magnesium heptaboride (C2/m), Sr at the Mg position (Sr(Mg)) (2-fold site), substituted fraction x = 1/8
functional: DD-RSH-CAM
computed width of the largest electronic gap close to EF: 2.080 eV
computed E_LUMO − E_HOMO: 2.080 eV
experimental value: undoped MgB7 (Imma): band gap 1.9 eV (single crystal, UV-vis spectroscopy)

AlIn₃N₂AsP (P1)
functional: SOGGA
density of states N(E) averaged over approximately EF ± 0.4 eV: 0.058 states/eV per atom

Ni₈CoFe (P4/m)
functional: HSE06
computed energy band gap: 0.00 eV

Ga5N2P3 (Imm2)
functional: PBEsol
V/N: 16.2 Å³ per atom

(110) Pb₄Se₃Te surface (P4/mmm), 12.4 Å thin film
functional: HSE06
computed energy band gap: 1.40 eV

InCo₃Y₃ (Cmcm)
functional: r2SCAN
a-axis lattice constant: 4.301 Å
unit cell dimension b: 10.12 Å
lattice constant c: 13.09 Å

YNiZn3 (P21/m), (001) surface, 13.0 Å film
functional: r2SCAN+rVV10
density of states N(E) averaged over approximately EF ± 0.2 eV: 0.616 states/eV per atom

Cr₂Ca₂O₅ (Cm), Co at the Cr position (Co(Cr)) (4-fold site), substituted fraction x = 1/8
functional: r2SCAN+rVV10
remark: not the ground state
computed width of the largest electronic gap close to EF: 0.598 eV
computed E_LUMO − E_HOMO: 0.598 eV

Sn₂BaF₅I (Pmma), neutral F-site vacancy (V(F)) (site 2 of 3), periodic cell with 36 atoms
functional: PBEsol
total spin moment ms of the cell: 1 Bohr magnetons
maximum site-projected spin moment: 0.053 Bohr magnetons

(110) Ti₄HfC₂N₃ surface (I4mm), 4.3 Å thin film
functional: PBEsol
computed energy band gap: 0.00 eV

TeS (P1)
functional: r2SCAN+D3(BJ)
a-axis lattice constant: 4.288 Å
unit cell dimension b: 4.400 Å
lattice constant c: 10.31 Å

(10-11) diniobium trioxide surface (R-3), 12.5 Å thin film
functional: HSE06
computed energy band gap: 1.09 eV

AlCu₆Co (R-3m)
functional: PBEsol
density of states N(E) averaged over approximately EF ± 0.2 eV: 0.725 states/eV per atom
spin polarization near EF: -52.27 %
C11: 280.9 GPa
C12: 118.4 GPa
C13: 87.00 GPa
C33: 310.1 GPa

(110) HfCu₂Se₃ surface (C2/m), 11.2 Å thin film
functional: HSE06
CBM depth below vacuum: 4.23 eV

TaMn4Al3 (P4/mmm), (110) surface, 6.3 Å film
functional: HSE06
maximum site-projected spin moment: 4.100 Bohr magnetons

GaAu₅Ba₂, (100)-oriented film, ≈10-Å-thick layer with the outermost Au substituted by Zn, indices in the ordered crystal's lattice basis
functional: PBEsol
⟨dNN⟩: 2.735 Å
thickness d from the bottommost to the topmost atom: 8.797 Å
distance from a substituent to the closest unsubstituted atom of the slab: 2.633 Å

In₄TaTi₅ (P4/mmm)
functional: PET-OMat-S (machine-learned potential)
minimum optical phonon frequency ω_min at the Γ point (imaginary modes negative): 44.29 cm-1

CsRbTlBi, (010) film, about 9 Å thick (on the ordered crystal's own axes), with Na for the outermost Rb
functional: PBEsol
ionization energy: 2.19 eV

(10-10) Ni₅Mn surface (P-62m), 7.4 Å thin film
functional: r2SCAN
⟨dNN⟩: 2.423 Å
slab thickness between the outermost nuclei: 6.118 Å
min. internuclear distance: 2.407 Å

Ti₂CaO₄ (Cmcm)
functional: r2SCAN+SOC
density of states N(E) averaged over approximately EF ± 0.4 eV: 0.416 states/eV per atom

ScIrCoIn (F-43m), neutral In-on-Sc antisite, 32-atom cell, from the pure elements
functional: r2SCAN+SOC
formation energy: 2.01 eV

(100) PdKH surface (Cmcm), 13.6 Å thin film
functional: HSE06
CBM depth below vacuum: 2.40 eV

Al3InGa6P10 (P1)
functional: DD-r2SCANH
computed energy band gap: 2.46 eV

PtLa₆Se₅ (C2/m)
functional: vdW-DF3-opt1
remark: doubtful: it includes the strain energy of another functional's geometry
formation energy from the elements: -1.88 eV atom⁻¹

Pd₂Co₃ (P-6m2), Fe at the Co position (Fe(Co)) (site 1 of 4), 16.7% Fe doping
functional: HSE06
density of states N(E) averaged over approximately EF ± 0.4 eV: 0.376 states/eV per atom
spin polarization near EF: -41.25 %
total spin moment ms of the cell: 14.26 Bohr magnetons
maximum site-projected spin moment: 3.199 Bohr magnetons

TiGa2F8 (C2/m), Pb substituting for Ga, 1 in 6
functional: PET-OMat-S (machine-learned potential)
substitution energy: 0.95 eV

AgS₂ (Pa-3)
functional: HSE06
density of states N(E) averaged over approximately EF ± 0.4 eV: 0.397 states/eV per atom

ZnCu₈La₃ (P3m1), neutral Cu-site vacancy (V(Cu)) (next to 6 Cu, 5 La and 1 Zn), pure-element reservoirs, 36-atom supercell
functional: r2SCAN+SOC
remark: doubtful: it includes the strain energy of another functional's geometry
formation energy: 0.83 eV

TiS3 (P21/m)
functional: HSE06+D3(BJ)
computed width of the largest electronic gap close to EF: 1.083 eV
computed E_LUMO − E_HOMO: 1.083 eV
experimental value: band gap 1.3 eV

Co₂Gd₂BC₃ (P1)
functional: PET-OMat-S (machine-learned potential)
formation energy from the elements: -0.37 eV atom⁻¹

hexagonal La2O3 (P-3m1), Pb substituting for La, 1 in 18
functional: r2SCAN
total spin moment ms of the cell: 1 Bohr magnetons
maximum site-projected spin moment: 0.152 Bohr magnetons

Zr₄N₅, (100)-oriented film, ca. 11 Å thick, outermost nitrogen exchanged for phosphorus
functional: HSE06
density of states N(E) averaged over approximately EF ± 0.2 eV: 0.128 states/eV per atom